Calculated properties

With r2SCAN, we obtain for TaTiMoPd in P4mm a V/N of 16.2 A^3/atom.
With HSEsol, we obtain for radium oxide in P6_3mc a V/N of 27.4 A^3/atom.
With Stillinger-Weber (force field), we obtain for Cd5HgS5Te in P3m1 (at 4 GPa) a V/N of 24.7 A^3/atom.
With PBEsol, we obtain for SbSO in I4/mmm a V/N of 17.0 A^3/atom.
With rev-vdW-DF2, we obtain for In in R-3m a V/N of 27.5 A^3/atom. Experimentally, In (I4/mmm) has a volume of 26.14 Å³/atom (diffraction).
With r2SCAN, we obtain for W3In in P4/mmm a V/N of 17.1 A^3/atom.
With PBEsol, we obtain for Y2BiTe in P4/mmm a V/N of 29.2 A^3/atom.
Calculations on 21H-SiC in P3m1 (-2% biaxial strain in the (0001) plane) with r2SCAN yield a V/N of 10.0 A^3/atom. When unstrained SiC (R3m) is measured, the volume is 10.35 Å³/atom (diffraction).
Calculations on Pb3SnS4 in Cmmm with MACE-MPA-0 (machine-learned potential) yield a V/N of 26.7 A^3/atom.
With PET-OMat-S+D3(BJ) (machine-learned potential), we obtain for xenon in Fm-3m (at 4.5 GPa) a V/N of 39.7 A^3/atom.
With r2SCAN, we obtain for YPd2Al in P6_3/mmc (+1% biaxial strain in the (0001) plane) a V/N of 18.9 A^3/atom.
With HSE06, we obtain for Ti2Nb3Ru5 in P4/mmm a V/N of 15.0 A^3/atom.
With r2SCAN, we obtain for Mn2Fe3Sn3 in Pmmm a V/N of 16.3 A^3/atom.
Calculations on Ca3In2Ge4 in C2/m with r2SCAN yield a V/N of 24.4 A^3/atom.
Calculations on Sr2CuSb2O8 in C2/m with optB88-vdW yield a V/N of 17.3 A^3/atom.
Calculations on InGaN2 in R-3m with r2SCAN yield a V/N of 11.0 A^3/atom.